When VMo2TaS8 [Pmm2] (+3% shear strain between [010] and [100]) is calculated with rVV10, the density of states within about 0.4 eV of the Fermi level is 0.546 states/eV per atom, the energy relative to the unstrained cell is 0.474 meV/atom and the shear stress is 0.246 GPa.
We ran HSE on W7Cu [C2/m] (on the lattice of W7Ag) and found that its calculated band gap is 0.00 eV.
When Sc2Ru3Ir [R-3m] is calculated with AM05 (remark: doubtful: it includes the strain energy of another functional's geometry), the formation energy is -0.41 eV/atom.
We ran GGA-PBEsol on rhombohedral Cd5ZnSSe5 [R3, No. 146] (remark: without LO-TO splitting) and found that its highest zone-center phonon is 271 cm-1.
When monoclinic Mg6IrRh2Cu3 [C2/m, No. 12] (at 12 gigapascals) is calculated with PET-OMAD-S (machine-learned potential), the volume is 13.4 Å³/atom.
When AlBAs2 [R3m] (-1% biaxial strain in the (0001) plane) is calculated with GGA-PBEsol (remark: without LO-TO splitting), the highest zone-center phonon is 634 cm-1.
When solid hydrogen peroxide (HO) [P41212, No. 92] (+1.6% equibiaxial strain in (110)) is calculated with rVV10, the energy relative to the unstrained cell is 0.587 meV/atom and the mean in-plane stress, positive in tension is 0.736 GPa.
We ran GGA-PBEsol on monoclinic Sb2Se3 [P21/m, No. 11] and found that its volume is 28.4 Å³/atom. Experimentally, Sb2Se3 (Pnma) has a volume of 26.92 Å³/atom (diffraction).
We ran GGA-PBEsol on tetragonal NbBiO5 [P4/n, No. 85] and found that its lowest optical phonon at the zone centre (negative if imaginary) is 29.11 cm⁻¹.
We ran SevenNet-0 (machine-learned potential) on monoclinic TiGeN2O [Cc, No. 9] (remark: without LO-TO splitting) and found that its highest zone-center phonon is 832 cm-1.
When monoclinic La2AgAuO6 [Pm, No. 6] is calculated with GGA-PBEsol, the formation energy is -1.92 eV/atom.
We ran WC on W5MoAl2 [P-4m2] (remark: doubtful: it includes the strain energy of another functional's geometry) and found that its formation energy is -0.11 eV/atom.
When orthorhombic CCl2F2 [Fdd2, No. 43] (at 6 gigapascals) is calculated with DFT-LDA, the calculated band gap is 5.28 eV.
When tetragonal Rb2PBr5 [I4mm, No. 107] is calculated with r2SCAN+D3(BJ), the calculated band gap is 2.67 eV.
When tetragonal Ta4CoSi [I422, No. 97] is calculated with r²SCAN (remark: without LO-TO splitting), the highest zone-center phonon is 431 cm-1.
When hexagonal LaTeF [P63/mmc, No. 194] is calculated with GGA-PBEsol, the volume is 23.3 Å³/atom.